| crystal | symmetry | case | method | remark | result | experiment |
|---|---|---|---|---|---|---|
| Mn2IrO4 | Imma | Imma order with 46% unlike pairs | LDA | not the ground state; doubtful: it includes the strain energy of another functional's geometry | ΔE vs. Cmmm order 83.06 meV per atom | - |
| ScLuGe2O7 | C2 | - | HSEsol | - | average electron effective mass 0.43 m₀ | - |
| Bi4AgPd3Sr2 | P-4m2 | - | PBEsol | - | formation enthalpy -0.54 eV atom⁻¹ | - |
| MoRe3O12 | Pmmm | - | PBEsol | - | near-Fermi-level density of states (DOS, window half-width ≈ 0.4 eV) 0.193 states/eV per atom | - |
| CuAgRb2Te2 | P-6m2 | lattice fixed to that of K2AgCuTe2 | HSE06 | - | calculated electronic band gap 1.45 eV | - |
| ZnCo2Gd3 | P4/mmm | - | HSE06 | - | volume 22.2 Å³/atom | - |
| ordered Ba1.5Ca0.5PbO4 | P-3m1 | - | MACE-MPA-0 (machine-learned potential) | without LO-TO splitting | highest Γ-point phonon frequency 689 cm^-1 | - |
| Heusler SnCo2Mn | - | - | HSEsol | - | near-Fermi-level density of states (DOS, window half-width ≈ 0.2 eV) 0.541 states/eV per atom; electron spin polarization in an energy window around EF -46.71 %; maximum spin magnetic moment on a single atom 3.776 μ_B | ordered moment = 3.6 μB (L2_1, for Mn) |
| Cs4Au2PBi | Amm2 | - | r²SCAN | - | volume 40.1 Å³/atom | - |
| ordered Mg0.5Zn0.5Se | R3m | - | r²SCAN | - | ρ_calc 4.203 g cm⁻³; average distance from each atom to its closest neighbor 2.491 angstrom; unit-cell edge length a 4.098 angstrom; lattice constant c 40.36 angstrom; mean Se-site bond distance (CN = 4) 2.515 angstrom | - |
| Fe6Al5Ga3 | Pm | - | r²SCAN | doubtful | ρ_calc 5.917 g cm⁻³; average distance from each atom to its closest neighbor 2.441 angstrom; unit-cell edge length a 6.828 angstrom; unit-cell edge length b 4.150 angstrom; lattice constant c 7.225 angstrom; β angle of the conventional unit cell 111.4 deg | - |
| Hf2ZrS | Cmcm | - | PET-OMat-S (machine-learned potential) | - | formation enthalpy -0.74 eV atom⁻¹ | - |
| Cu3Sr2O5 | Cmmm | uniaxial [100] strain of -1.6% | r²SCAN | - | volume 13.1 Å³/atom | - |
| Cr2SrKRbO8 | R3m | +1.5% equibiaxial strain in (0001) | HSE06 | - | average electron effective mass 2.65 m₀ | - |
| C18H19F2FeN6O3S2 | Cc | - | LDA+U | - | net magnetic moment μ 0.10 Bohr magnetons per atom | - |
| Zr2W3Ni | C2 | at 8 GPa | HSE06 | - | calculated electronic band gap 0.00 eV | - |
| AgFr4Br3 | Cmmm | - | SCAN0 | - | absorption edge at α = 10 μm⁻¹ 3.573 eV; reflectivity R(λ = 589 nm) 7.973 %; real part of the complex refractive index at 589 nm 1.787; extinction coefficient κ (λ = 589 nm) 0.000; real part of the complex refractive index at 193 nm 1.814; extinction coefficient κ (λ = 193 nm) 0.408 | - |
| L12 Pt3Ga | Pm-3m | +4.5% shear strain between [110] and [001] | mBEEF | - | near-Fermi-level density of states (DOS, window half-width ≈ 0.2 eV) 0.543 states/eV per atom; ⟨vF⟩ 3.751 10⁵ m/s; E_strain 11.37 meV per atom; shearing stress 5.791 GPa | - |
| titanium tritelluride | P2_1/m | uniaxial [100] strain of +1.5% | rev-vdW-DF2 | - | volume 27.2 Å³/atom | - |
| Au5AgCo | R3m | ferromagnetic | r²SCAN | - | net magnetic moment μ 0.28 Bohr magnetons per atom | - |
| Zn2Au2Ba3P4 | P-3m1 | -1% equibiaxial strain in (0001) | MACE-MPA-0 (machine-learned potential) | - | E_strain 1.781 meV per atom; mean in-plane stress σ∥ (positive = tensile) -1.185 GPa | - |
| TaMoS2Se2 | P-6m2 | lattice fixed to that of MoVS2Se2 | rev-vdW-DF2 | - | calculated electronic band gap 0.00 eV | - |
| TaWNiAl5 | Pmm2 | - | PBEsol | - | Debye temperature from elastic constants 464.9 K | - |
| hexagonal beryllium nitride | - | - | HSE06 | - | volume 6.7 Å³/atom | Be3N2 (Ia-3): volume = 6.75 Å³/atom (diffraction) |
| MnBa3Sb2O6 | P-3m1 | 9 GPa | r²SCAN+rVV10 | - | net magnetic moment μ 0.37 Bohr magnetons per atom | - |
| Ga2In | I4/mmm | +1% equibiaxial strain in (001) | PBEsol | doubtful: the k-mesh, or the interpolation on it, may be too coarse | E_strain 1.566 meV per atom; mean in-plane stress σ∥ (positive = tensile) 0.843 GPa | - |
| Nb7Sn | I4/mmm | -1.2% biaxial strain in the (110) plane | r²SCAN | - | near-Fermi-level density of states (DOS, window half-width ≈ 0.2 eV) 1.139 states/eV per atom; E_strain 3.729 meV per atom; mean in-plane stress σ∥ (positive = tensile) -2.529 GPa | - |
| CdZn3O4 | R-3m | +2% biaxial strain in the (0001) plane | AK13 | - | absorption edge at α = 10 μm⁻¹ 3.028 eV; reflectivity R(λ = 589 nm) 16.00 %; real part of the complex refractive index at 589 nm 2.332; extinction coefficient κ (λ = 589 nm) 0.041; real part of the complex refractive index at 193 nm 2.172; extinction coefficient κ (λ = 193 nm) 0.794 | - |
| ZrPtSe2Te2 | P-3m1 | - | LDA | - | near-Fermi-level density of states (DOS, window half-width ≈ 0.2 eV) 0.245 states/eV per atom | - |
| Tl2CaSr2As4 | C2/m | - | PET-MAD-S 1.6 (machine-learned potential) | - | volume 27.7 Å³/atom | - |
| FeRe5 | Cmmm | - | PBEsol | - | lowest q = 0 optical phonon frequency ν_opt (minus sign if imaginary) 100.9 cm^-1 | - |
| CrB3 | R-3m | lattice fixed to that of MoB3 | PBEsol | doubtful: the average over energy may be far from the value at the Fermi level itself, and can even change the other way | near-Fermi-level density of states (DOS, window half-width ≈ 0.2 eV) 0.417 states/eV per atom | - |